Computed values

Cs2PtIClBr2 (Pm, monoclinic) / PET-OMat-S (machine-learned potential) / energy of formation: -1.32 eV/atom
Zr6CoSe2 (P-62m) / SevenNet-l3i5 (machine-learned potential) / bulk modulus: 102 GPa
Ba2IrRhBi2F2 (P-4m2) / PET-MAD-S 1.6 (machine-learned potential) / lowest optical phonon at the zone centre (negative if imaginary): 52.22 cm⁻¹
Zr4AlIn (Pmmn, orthorhombic) / DFT (r2SCAN) / volume: 21.5 Å³/atom
MgCdZnSe3 (P63mc, hexagonal) / SCAN0 / onset of strong absorption (10 per μm): 4.242 eV / reflectance at 589 nm: 15.26 % / refractive index at 589 nm: 2.282 / extinction coefficient at 589 nm: 0.000 / refractive index at 193 nm: 2.801 / extinction coefficient at 193 nm: 1.353
Li2HgSiSe4 (C2, monoclinic) / HISS / calculated band gap: 3.32 eV
Zn6S2Te3Se (P1, triclinic) / BEEF-vdW / hole mass (harmonic mean over directions): 0.270 m_e
Hf3ZrO2Te2 (P3m1, trigonal) / DFT (PBEsol) / elastic constant C33: 251.6 GPa / elastic constant C44: 51.71 GPa / Poisson's ratio (Hill average): 0.327 / longitudinal speed of sound in a polycrystal: 4.270 km/s / transverse speed of sound in a polycrystal: 2.163 km/s / elastic Debye temperature: 280.1 K
MoNb9 (P4/mmm, tetragonal) / DFT (r2SCAN) / volume: 17.7 Å³/atom
Sc2FeIn (P4/mmm, tetragonal) / hybrid DFT (HSE06) / density of states within about 0.2 eV of the Fermi level: 0.189 states/eV per atom / mean Fermi velocity: 8.941 10⁵ m/s
C16H11N3 (P-1, triclinic), at 2 GPa / r²SCAN+D3(BJ) / volume: 8.5 Å³/atom; vs expt.: C16H11N3 (P-1) at ambient pressure: volume 9.89 Å³/atom (293 K, diffraction)
MgHg2SSe2 (P3m1) / DFT-LDA / density of states within about 0.2 eV of the Fermi level: 0.415 states/eV per atom
TiW6Al (R-3m, rhombohedral) / PET-OMat-S (machine-learned potential) / shear modulus (Hill average): 78.36 GPa / Young's modulus (Hill average): 212.2 GPa / elastic constant C11: 365.5 GPa / elastic constant C12: 197.6 GPa / elastic constant C13: 165.9 GPa / elastic constant C33: 395.4 GPa
Co4NiCu (P3m1, trigonal) / SCAN / volume: 10.6 Å³/atom
MgZn3Se2Te2 (Pmm2, orthorhombic) / optB88-vdW / energy of formation: -0.65 eV/atom
La2AgAuGa4 (Amm2, orthorhombic) / DFT (r2SCAN) / volume: 21.2 Å³/atom
δ′-niobium nitride (P63/mmc, hexagonal), at 1.5 GPa / PBEsol+DMFT / largest lasting moment of a d shell in the paramagnet: 0.095 μB / largest instantaneous moment of a d shell: 1.590 μB / mass enhancement of the quasiparticles: 1.102
Zr2TaMn3 (P4/mmm, tetragonal), -0.8% uniaxial strain along [001] / SevenNet-l3i5 (machine-learned potential) / energy relative to the unstrained cell: 0.333 meV/atom / uniaxial stress, positive in tension: -0.869 GPa
silver selenide (Ag2Se) (Cmcm, orthorhombic) / hybrid DFT (HSE06) / elastic Debye temperature: 121.4 K; vs expt.: Ag2Se (P212121): Debye temperature 141 K (298 K)
CdHfF6 (R-3, rhombohedral), at 6 GPa / r²SCAN+rVV10 / calculated band gap: 6.40 eV
Fe4CoRh (F-43m, cubic) / DFT (PBEsol) / density of states within about 0.2 eV of the Fermi level: 1.208 states/eV per atom / spin polarisation near the Fermi level: 19.32 % / shear modulus (Hill average): 109.8 GPa / Young's modulus (Hill average): 281.1 GPa / elastic constant C11: 324.3 GPa / elastic constant C12: 157.6 GPa
RbKAgP (P21/m, monoclinic) / SevenNet-l3i5 (machine-learned potential) / volume: 31.2 Å³/atom
CuPTe3 (P42/mnm, tetragonal) / MACE-MPA-0 (machine-learned potential) / elastic constant C44: 6.89 GPa / Poisson's ratio (Hill average): 0.125 / longitudinal speed of sound in a polycrystal: 1.908 km/s / transverse speed of sound in a polycrystal: 1.249 km/s / elastic Debye temperature: 131.8 K
Mn2Fe3Pt2Co (Pmm2, orthorhombic) / DFT (PBEsol) / volume: 12.8 Å³/atom